Simulation summary

| compound | symmetry | system | functional | remark | result | experimental value |
|---|---|---|---|---|---|---|
| MoTi | No. 65 | - | EAM (force field) | doubtful: it relaxed to a cell whose proportions differ from the given one's by over 8% | volume 16.5 Å³ per atom | - |
| AsN₂Sb | - | atomically thin sheet, +0.75% biaxial strain in its plane | HSE06@PBE | - | electron affinity 2.74 eV | - |
| BaO₂Zn | No. 156 | at 0.5 GPa | HSE06@PBE | - | calculated smallest direct gap 2.705 eV | - |
| SrCdF4 | P4/nmm | - | GGA-PBEsol | - | bulk modulus 90 GPa | - |
| AlMnPtTa | No. 216 | - | WC | - | net magnetic moment 0.16 μB per atom | - |
| NSc | No. 216 | on the lattice of InN | GGA-PBE | - | bulk modulus 95 GPa | NSc (Fm-3m): bulk modulus = 221 GPa (powder, synchrotron XRD in a diamond anvil cell to 53.9 GPa) |
| omega-Nb | No. 191 | - | GGA-PBEsol | - | volume 17.8 Å³ per atom | Nb (Im-3m): volume = 18.07 Å³/atom (diffraction) |
| chalcopyrite BeN₂Si | - | +0.8% uniaxial strain along [001] | GGA-PBEsol | doubtful | hole mass (harmonic mean over directions) 0.676 m_e | - |
| Ge₄Ni₇PdSi₄ | No. 6 | -0.8% uniaxial strain along [001] | r²SCAN | - | volume 12.9 Å³ per atom | - |
| demicheleite-(Cl) (BiSCl) | Pnma | -1.5% biaxial strain in the (001) plane | PBE+D3(BJ) | - | lattice constant a 7.662 Å; lattice constant b 3.927 Å; lattice constant c 10.02 Å; density 6.088 g/cm³; mean distance to the nearest neighbour 2.737 Å; shortest distance from S to its first shell of neighbours 2.641 Å | BiSCl (Pnma): a = 7.751, b = 3.995, c = 9.992 Å (diffraction, on the paper's own axes); unstrained BiSCl (Pnma): density = 6.04 g/cm³ (298 K, X-ray) |
| Ir₂O₈RuTi | No. 35 | -0.8% uniaxial strain along [010] | GGA-PBE | - | volume 10.8 Å³ per atom | - |
| Ag₅AuIn₂ | No. 21 | +0.8% uniaxial strain along [010] | GGA-PBEsol | doubtful: the k-mesh, or the interpolation on it, may be too coarse | density of states within about 0.2 eV of the Fermi level 0.295 states/eV per atom | - |
| TiFePtNi | Pmmm | on the lattice of MnFePtNi | DFT-LDA | - | density of states within about 0.2 eV of the Fermi level 0.713 states/eV per atom; mean Fermi velocity 2.861 10⁵ m/s; spin polarisation near the Fermi level -38.86 %; largest spin moment on one atom 1.483 μB | - |
| Al₂As₅Ga₂In | No. 8 | - | r²SCAN | - | formation energy -0.50 eV per atom | - |
| FeLa₂O₆Sc | No. 123 | - | HSE | - | net magnetic moment 0.30 μB per atom | - |
| Mo₂S₃Se | - | atomically thin sheet | HSE06@PBE | - | ionization potential 5.83 eV | - |
| B3PAsSb | P3m1 | - | GGA-PBE | - | mean electron effective mass 0.32 electron masses | - |
| HfO₄Zr | No. 11 | -1.6% biaxial strain in the (001) plane | WC | - | calculated smallest direct gap 4.142 eV | - |
| C₆GeSi₅ | No. 157 | +1% biaxial strain in the (10-10) plane, other dimensions held | PET-OMat-S (machine-learned potential) | - | energy relative to the unstrained cell 3.597 meV/atom; mean in-plane stress, positive in tension 5.186 GPa | - |
| AsIn₅P₄ | No. 160 | +4.5% shear strain between [0001] and [1-100] | r²SCAN | - | mean electron effective mass 0.06 electron masses | - |
| CuIn₂ | No. 225 | at 20 GPa, started as Fm-3m | SCAN | - | density of states within about 0.2 eV of the Fermi level 0.238 states/eV per atom; mean Fermi velocity 14.10 10⁵ m/s | - |
| In2GeSiO7 | Cm | +0.8% biaxial strain in the (100) plane | GGA-PBEsol | - | longest distance from Ge to its first shell of neighbours 1.766 Å; strain normal to the (100) plane -0.870 % | - |
| MnO₆Sr₂Ti | No. 123 | - | PBE+U | not the ground state | net magnetic moment 0.30 μB per atom | - |
| C₈Hf₇Zr | No. 12 | at 5 GPa | GGA-PBE | - | density of states within about 0.4 eV of the Fermi level 0.141 states/eV per atom | - |